Calculated properties

r²SCAN run on CdAg5 (space group F-43m) finished: volume = 19.0 Å³/atom
MACE-MPA-0 (machine-learned potential) run on H1 Lu1 O1 (space group R3̄m) finished: volume = 11.4 Å³/atom
AM05 run on cristobalite SiO₂ (space group P4₁2₁2) finished: volume = 15.4 Å³/atom [measured: volume = 14.36 Å³/atom (301 K, diffraction)]
r2SCAN+rVV10+SOC run on Ac1 N4 V1 Zn2 (space group I4̄2m), uniaxial strain ε = -2% along [001] finished: volume = 13.0 Å³/atom
MACE-MPA-0 (machine-learned potential) run on Hf1 In1 S1 Se1 (space group R3m) finished: volume = 25.9 Å³/atom
GGA-PBEsol run on Rb2AuBr (space group Fm-3m) finished: volume = 33.7 Å³/atom
GGA-PBEsol run on LiC₂HO₂ (space group P1̄), uniaxial strain ε = +3% along [100] finished: volume = 9.9 Å³/atom [measured: unstrained LiC2HO2 (P-1): volume = 9.79 Å³/atom (120 K, diffraction)]
LDA run on CNH₆F (space group R3m) finished: volume = 7.6 Å³/atom